Calculated properties

* silver chloride (P6₃mc, no. 186): GW (G0W0@PBE) theoretical E_gap 2.53 eV; vs experiment: AgCl (Fm-3m): band gap 3.25 eV
* ordered GaP₀.₅As₀.₂₅Sb₀.₂₅ (I-4, no. 82), (110) in-plane biaxial strain of +0.8%: DFT (PBEsol) ε_zz (z normal to the (110) plane) -0.433 %
* ZnTiO3 (C2/m): DFT (PBEsol) lowest q = 0 optical phonon frequency ν_opt (minus sign if imaginary) 95.39 cm-1
* BiLaN₂Br₂ (Pmm2, no. 25): PBE+D3(BJ) crystallographic density D_x 5.780 g/cc, avg. NN distance r_NN 2.513 angstrom, a 3.951 angstrom, lattice constant b 4.308 angstrom, lattice parameter c 9.040 angstrom, mean distance d_avg of the 4 nearest atoms from the Bi site 2.294 angstrom
* Ge₂TiO₆ (I4/mmm, no. 139): r2SCAN meta-GGA (remark: doubtful: the gap is so narrow that the bands may be crossed or inverted) theoretical min. direct gap 0.559 eV
* Co2IrAg (Pmm2): optB88-vdW density of states N(E) averaged over approximately E_F ± 0.2 eV 1.114 states/eV per atom, avg. Fermi velocity v_F 2.411 10⁵ m/s, spin polarisation near the Fermi level -39.27 %, largest atomic spin magnetic moment 1.752 μ_B
* NiPtGe₂ (Pmn2₁, no. 31), -1% [010] uniaxial strain: DFT (PBEsol) longest Pt bond length in the first coordination shell 2.894 angstrom, mean transverse strain ε_trans 0.406 %
* ordered Na₂S₀.₅Se₀.₅ (P4/mmm, no. 123), (001) in-plane biaxial strain of -2%: DFT-LDA V/N 22.6 Å³ per atom
* HgPbSe₂ (P3m1, no. 156): GLLB-SC electron band mass 0.17 m_e
* SrAl2HfO6 (R32): DFT (PBE) electron band mass 0.63 m_e
* CuSi₄ (Ccce, no. 68): DFT (PBEsol) ΔE_f 0.18 eV/atom
* silica (C2, no. 5): GLLB-SC electron band mass 0.64 m_e; vs experiment: SiO2 (amorphous): electron mass 0.5 m_e (film, tunnelling effective mass, thermally grown thin oxide, Fowler-Nordheim tunnelling)
* BaPdS2 (Imma): SevenNet-0 (machine-learned potential) isotropic shear modulus μ (Hill approximation) 18.08 GPa, Young's modulus (Voigt–Reuss–Hill average) 49.03 GPa, ν_VRH 0.356, aggregate compressional wave velocity V_P 3.827 km/s, S-wave velocity of the polycrystalline material 1.812 km/s, θ_D^el 212.8 K
* CuAu-ordered GaInSb2 (P-4m2), at 1.5 GPa: HSE06 hybrid DFT theoretical E_gap 0.51 eV; vs experiment: Ga0.5In0.5Sb (alloy, F-43m) at ambient pressure: band gap 0.43 eV
* ordered In₀.₅Al₀.₅YN₂ (P3m1, no. 156): DFT (PBEsol) (remark: doubtful) static k value 13.5
* CeTe3, sheet, +2% biaxial strain in its plane: DFT (PBE) magnetic moment per atom 0.17 μ_B/atom